Hf4BN in Cmmm by rSCAN → calculated band gap 0.00 eV
gamma-WO3 by vdW-DF2 (remark: doubtful: it includes the strain energy of another functional's geometry) → formation energy -2.47 eV/atom; vs measured: formation enthalpy = -2.1839 eV/atom (298 K, yellow form)
intermetallic NbTaCo in Imma by HSE06 hybrid DFT → calculated band gap 0.00 eV
intermetallic MoIr in Cmmm by PET-MAD-S 1.6 (machine-learned potential) → volume 15.0 Å³/atom; vs measured: MoIr (Pmma): volume = 14.64 Å³/atom (diffraction)
HgCdZn2S3Se in Pm by HSE06 hybrid DFT (remark: without LO-TO splitting) → highest zone-center phonon frequency 309 cm-1
Hg4Mg2Se5S in Cm, biaxially strained by +0.75% in the (100) plane by GGA-PBEsol → lowest optical phonon at the zone centre (negative if imaginary) 23.53 cm⁻¹
ScLu3C2F4 in Cm by r2SCAN meta-GGA → formation energy -2.66 eV/atom
intermetallic Hf3Cu in P4/mmm, at the lattice parameters of Hf3Pd by HSE06 hybrid DFT (remark: without LO-TO splitting) → highest zone-center phonon frequency 142 cm-1